Experiment gives AlCuS2 (I-42d) a volume of 18.57 Å³/atom (diffraction). chalcopyrite AlCuS2 was studied in r²SCAN+D3(BJ), where its cell volume per atom equals 18 Å³ per atom. Within HSE06, Ga3B2P3Sb2 (space group R3m) (+1% biaxial strain in the (0001) plane) is found to have a cell volume per atom of 20 Å³ per atom. Within HSE06, ZrB (space group Cmcm) is found to have a cell volume per atom of 13 Å³ per atom. Sn2ScLiO6 (space group R3) (+1.2% uniaxial strain along [0001]) was studied in r²SCAN, where its cell volume per atom equals 12 Å³ per atom. Sn2Mn2Y (space group I4/mmm) was studied in PET-OMat-S (machine-learned potential) (remark: not the ground state), where its cell volume per atom equals 21 Å³ per atom. Within PET-OMat-S (machine-learned potential), FeP2 (space group Immm) is found to have a cell volume per atom of 13 Å³ per atom. Within vdW-DF3-opt1, Au2Cs3Br (space group Immm) is found to have a cell volume per atom of 45 Å³ per atom. Sc4AsSb2Bi (space group P2/m) was studied in r²SCAN, where its cell volume per atom equals 25 Å³ per atom. AlIn2Ir3 (space group P4/mmm) (+3.6% biaxial strain in the (001) plane) was studied in GGA-PBEsol, where its cell volume per atom equals 16 Å³ per atom. PbSiCSn (space group R3m) was studied in HSE06, where its cell volume per atom equals 22 Å³ per atom. GaSc3C (space group P63/mmc) was studied in MACE-MPA-0 (machine-learned potential), where its cell volume per atom equals 18 Å³ per atom. AlKH2 (space group Cmcm) was studied in HSE06, where its cell volume per atom equals 20 Å³ per atom. In experiments on NaNO2 (Imm2), the volume is 13.92 Å³/atom (diffraction). ferroelectric NaNO2 was studied in PET-OMat-S (machine-learned potential), where its cell volume per atom equals 14 Å³ per atom. Within HSE12s, SnTi2C (space group R3m) is found to have a cell volume per atom of 15 Å³ per atom. Within GGA-PBEsol, CaSr3S4 (space group Cmmm) is found to have a cell volume per atom of 26 Å³ per atom. Within GGA-PBEsol, Pb2SSe (space group I41/amd) (at 2 GPa) is found to have a cell volume per atom of 26 Å³ per atom.